Simulation summary

Formula  Space group  Case  experimental value  Functional  Remark  Result
SmMn3FeSi  P6/mmm, no. 191  -  -  DFT-PBE  -  heat of formation -0.12 eV atom⁻¹
trigonal Se  P3221  +2.4% biaxial strain in the (11-20) plane  unstrained Se (P3221): volume 27.10 Å³/atom (diffraction)  r2SCAN+rVV10  -  average volume per atom 27.3 Å3/atom
Mg2GeZnO4  P4mm, no. 99  -  -  DFT-PBE  -  hole effective mass m_h* harmonically averaged over directions 1.508 mₑ
YAl3N4  Pm-3m  on the lattice of ScAl3N4  -  HSEsol  -  calculated minimum direct energy gap 2.881 eV
CdZnS2  P3m1, no. 156  -3% biaxial strain in the (0001) plane  -  DFT (LDA)  -  strain energy 15.34 meV/atom; mean in-plane normal stress in the tension-positive convention -3.881 GPa
Ta3Te5Se  Cm, no. 8  -  -  DFT-PBE  -  mean density of states in a window of roughly ±0.2 eV centred on E_F 0.546 states/eV per atom
SiGe  R-3m  -  -  GFN1-xTB (tight binding)  -  lowest zone-centre optic mode frequency (negative when imaginary) 64.73 cm⁻¹
Ga2BAs3  P3m1, no. 156  +1% biaxial strain in the (0001) plane  -  MACE-MPA-0 (machine-learned potential)  -  average volume per atom 20.8 Å3/atom
InAl2N3  P3m1, no. 156  +3% uniaxial strain along [11-20]  -  DFT-PBE  -  calculated energy band gap 1.03 eV
MgCu2-type LaAl2  -  -  -  SevenNet-0 (machine-learned potential)  -  average volume per atom 22.5 Å3/atom
Ta2Ti2S5Se3  Pm, no. 6  -  -  PBE+D3(BJ)  doubtful  mean density of states in a window of roughly ±0.4 eV centred on E_F 0.577 states/eV per atom
Ga3SbN4  P3m1  -  -  DFT-PBEsol  -  average volume per atom 12.8 Å3/atom
Cd3SeTe2  P3m1, no. 156  -  -  HSEsol  -  calculated minimum direct energy gap 1.005 eV
Heusler LiAg2In  Fm-3m, no. 225  -  -  WC  -  mean density of states in a window of roughly ±0.2 eV centred on E_F 0.281 states/eV per atom; mean magnitude of the group velocity on the Fermi surface 12.39 10⁵ m/s
Cs6OCl4  R-3c  -0.8% uniaxial strain along [11-20]  unstrained Cs6OCl4 (R-3c): a = 13.247, c = 16.58 Å (diffraction)  DFT-PBEsol  -  a-axis lattice constant 13.12 Å; c-axis length 16.55 Å; density ρ 3.876 g/cc; avg. NN distance r_NN 3.047 Å; minimum first-shell distance around O 2.809 Å; longest O bond length in the first coordination shell 2.817 Å
GeCSi6  Pm, no. 6  -4.5% biaxial strain in the (001) plane, other dimensions held  -  GFN1-xTB (tight binding)  -  mean density of states in a window of roughly ±0.2 eV centred on E_F 0.150 states/eV per atom; strain energy 63.49 meV/atom; mean in-plane normal stress in the tension-positive convention -12.85 GPa
Ti6GaSn  P-6m2, no. 187  -  -  DFT (LDA)  doubtful  mean density of states in a window of roughly ±0.2 eV centred on E_F 0.842 states/eV per atom
LuGaO3  P63/mmc, no. 194  -  -  RPBE  doubtful: it includes the strain energy of another functional's geometry  heat of formation -2.43 eV atom⁻¹
GaIn3N4  P-43m, no. 215  -  -  DFT-r2SCAN  -  heat of formation -0.19 eV atom⁻¹
W3Co3SnGeSi2  Pm, no. 6  -  -  DFT-PBEsol  -  mean density of states in a window of roughly ±0.2 eV centred on E_F 0.636 states/eV per atom
ZrV5CN5  P3m1, no. 156  -1% biaxial strain in the (0001) plane  -  GFN1-xTB (tight binding)  doubtful: it relaxed to a cell whose proportions differ from the given one's by over 8%  average volume per atom 9.0 Å3/atom
α-CsCl  Pm-3m  -  band gap 8.3 eV (CsCl type, mostly low-temperature values)  GW (G0W0@PBE)  -  calculated minimum direct energy gap 7.881 eV
matlockite-type BaFI  P4/nmm  -2.25% uniaxial strain along [110], other dimensions held  -  HSEsol  -  calculated minimum direct energy gap 4.899 eV
GaAl2Sb3  P3m1, no. 156  -1.2% uniaxial strain along [0001]  -  PET-OMAD-S (machine-learned potential)  without LO-TO splitting  maximum zone-center phonon frequency (no LO-TO splitting) 327 cm⁻¹
CoCl2  P-3m1  on the lattice of CoBr2  unstrained CoCl2 (rhombohedral, R-3m): ordered moment 3.1 μB (for Co, neutron diffraction)  DFT (LDA)  -  largest atomic spin magnetic moment 2.430 μ_B
K2SbNbO6  Pmm2, no. 25  -  -  PBE0@PBE  -  calculated minimum direct energy gap 3.862 eV
AuO2  Cmcm, no. 63  -1.6% uniaxial strain along [100]  -  PBE+D3(BJ)  -  longest O bond length in the first coordination shell 1.980 Å; average lateral strain 0.917 %
MoWN2  P-6m2  -  -  SCAN  -  calculated energy band gap 0.00 eV
Pb2MgS2Se  P-3m1  +3% biaxial strain in the (0001) plane  -  DFT-PBEsol  -  a-axis lattice constant 4.154 Å; c-axis length 9.804 Å; density ρ 6.593 g/cc; avg. NN distance r_NN 2.861 Å; minimum first-shell distance around Pb 2.973 Å; longest Pb bond length in the first coordination shell 3.018 Å
WMo  R-3m, no. 166  at 3 GPa  -  DFT-PBEsol  -  a-axis lattice constant 2.960 Å; c-axis length 12.46 Å; density ρ 14.75 g/cc; avg. NN distance r_NN 2.689 Å; minimum first-shell distance around W 2.689 Å; longest W bond length in the first coordination shell 2.960 Å
cubic KZnF3  -  +2% uniaxial strain along [001]  -  PBE+D3  doubtful  hole effective mass m_h* harmonically averaged over directions 1.115 mₑ
InI3  P21/c  -  -  PBE0  -  calculated minimum direct energy gap 3.638 eV